Simulation summary

* Ta2NbWC2 (P3m1): MACE-MPA-0 (machine-learned potential) elastic stiffness constant C44 65.68 GPa, Voigt-Reuss-Hill Poisson ratio ν_VRH 0.335, polycrystalline longitudinal sound velocity 5.229 km/s, vt (polycrystal) 2.605 km/s, Debye characteristic temperature from elastic data 364.8 K
* MnFe2Pt (R-3m): DFT-HSE06 (remark: not the ground state) ΔHf -0.10 eV atom⁻¹
* LuZnAl (Imma): SCAN+rVV10 computed energy band gap 0.00 eV
* Sc3Cu2Zn (P4/mmm), under uniaxial strain of +0.5% in the [110] direction: DFT-r2SCAN V/N 17.5 Å³ per atom
* gamma′-Ni3Al (Pm-3m), under biaxial strain of +3.6% in the (110) plane: SevenNet-l3i5 (machine-learned potential) V/N 11.8 Å³ per atom
* Sc2InYN4 (R3m): DFT-HSE06 computed min. direct gap 2.632 eV
* Na2AgAuF4 (Pm): WC (remark: doubtful: it includes the strain energy of another functional's geometry) ΔH_mix relative to NaAgF2 (P21/m) and NaAuF2 (P21/m) 15.88 meV/atom
* A15 Ta3Sb: OFR2 ΔHf -0.12 eV atom⁻¹
* Pb3S2Se (I4/mmm): DFT-PBEsol incompressibility 58 GPa
* Mg7S3SeTe3 (R3m): DFT-HSE06 ΔHf -1.26 eV atom⁻¹
* Ca3Sb2S4Te2 (R-3m), +0.75% biaxial strain in the (0001) plane: r2SCAN+D3(BJ) lattice parameter along the a axis 4.107 Å, c 59.50 Å, density ρ 4.282 g/cm³, nearest-neighbor distance averaged over all atoms 2.887 Å, minimum first-shell distance around Ca 2.845 Å, distance from Ca to its farthest first-shell neighbor 2.863 Å
* NaLi2Ta3O6 (Cm): DFT-r2SCAN ΔHf -2.49 eV atom⁻¹
* La4O (Pm-3m), under biaxial strain of -2.4% in the (110) plane: DFT-HSE06 lowest optical phonon frequency at Γ (imaginary shown as negative) 69.55 cm⁻¹
* Y2TeSeF2 (C2/m), under biaxial strain of -0.5% in the (010) plane: DFT-r2SCAN E(ε) − E(0) 0.500 meV/atom, average in-plane normal stress (+ tensile, − compressive) -0.701 GPa
* Ag2P2O7 (C2/m): MACE-MPA-0 (machine-learned potential) V/N 13.8 Å³ per atom
* Ru2PtAl3 (Cmmm): SCAN average DOS within approximately ±0.2 eV of the Fermi level 0.244 states/eV per atom
* Ca2CuNi2 (Immm): PET-OMat-S (machine-learned potential) incompressibility 65 GPa
* MgFePt2 (P4/mmm), under biaxial strain of -0.5% in the (001) plane: rVV10 lowest optical phonon frequency at Γ (imaginary shown as negative) 76.68 cm⁻¹
* BeCN2 (I-4m2), at 2.5 GPa: TPSS V/N 9.4 Å³ per atom
* Mg3MoP4 (Pmn21), under uniaxial strain of +1% in the [100] direction: PET-OMAD-S (machine-learned potential) (remark: without LO-TO splitting) ω_max(Γ) 423 cm⁻¹
* Ti2CuNi3Al2 (P-4m2): EAM (force field) elastic stiffness constant C11 167.3 GPa, elastic stiffness constant C12 34.63 GPa, elastic stiffness constant C13 101.5 GPa, elastic stiffness constant C33 98.42 GPa, elastic stiffness constant C44 65.79 GPa
* Cs6Au2I3Br (C2): DFT-HSE06 computed energy band gap 3.78 eV
* HfAu5Al4 (P4/mmm), with the lattice vectors of HfIr5Al4: r2SCAN+SOC average DOS within approximately ±0.2 eV of the Fermi level 0.337 states/eV per atom
* Ta2Co (I4/mcm), under biaxial strain of +1% in the (110) plane: r2SCAN+SOC (remark: doubtful: the average over energy may be far from the value at the Fermi level itself, and can even change the other way) average DOS within approximately ±0.2 eV of the Fermi level 0.850 states/eV per atom
* Rh5Pt (P4/mmm), with the lattice vectors of Pd5Pt: DFT-HSE06 (remark: doubtful: it relaxed to a cell whose proportions differ from the given one's by over 8%; without LO-TO splitting) ω_max(Γ) 200 cm⁻¹
* Sc4HfTiIn6 (I4/mmm), +0.75% biaxial strain in the (001) plane: DFT-HSE06 average DOS within approximately ±0.4 eV of the Fermi level 0.411 states/eV per atom, degree of spin polarisation around EF 42.21 %, largest on-site spin moment 1.317 Bohr magnetons
* Fe2Bi2O7 (C2/m): DFT-PBEsol (remark: without LO-TO splitting) ω_max(Γ) 677 cm⁻¹
* BaZnGe (P4/nmm): SevenNet-l3i5 (machine-learned potential) V/N 27.8 Å³ per atom; vs experiment: BaZnGe (P63/mmc): volume 27.68 Å³/atom (diffraction)
* TlGaSSe (P63mc), under biaxial strain of +2.4% in the (0001) plane: PET-MAD-S 1.6+D3(BJ) (machine-learned potential) E(ε) − E(0) 7.712 meV/atom, average in-plane normal stress (+ tensile, − compressive) 1.921 GPa
* Lu2PdAg (P4/mmm), uniaxial [110] strain of +1.5%, laterally clamped: DFT-HSE06 (remark: doubtful) average DOS within approximately ±0.2 eV of the Fermi level 0.515 states/eV per atom, mean carrier speed at the Fermi energy 7.301 10⁵ m/s
* Hf3Zn2In (P4/mmm): PET-OMat-S (machine-learned potential) modulus of rigidity (Hill average) 41.79 GPa, Hill-averaged Young's modulus 110.3 GPa, elastic stiffness constant C11 138.9 GPa, elastic stiffness constant C12 87.35 GPa, elastic stiffness constant C13 83.48 GPa, elastic stiffness constant C33 132.5 GPa
* HfTaV2Ge2 (P4mm): DFT-PBEsol ΔHf -0.56 eV atom⁻¹